DFT results

Formula & Symmetry & System & experiment & Functional & Remark & Result \\
\hline
tetragonal ScCd$_2$VO$_6$ & P4/mmm & - & - & PW91 & doubtful: it includes the strain energy of another functional's geometry & enthalpy of formation -1.96 eV per atom \\
cubic SrTiO$_3$ & Pm-3m & - & volume 11.91 Å³/atom (diffraction) & r²SCAN & - & cell volume per atom 12.0 Å³/atom \\
orthorhombic Na$_2$GeO$_3$ & Cmc2$_1$ & at 15 GPa & - & mBJ & - & calculated E$_g$^dir 6.432 eV \\
trigonal ZrSnS$_4$ & P3m1 & - & - & MACE-MPA-0+D3(BJ) (machine-learned potential) & - & cell volume per atom 22.1 Å³/atom \\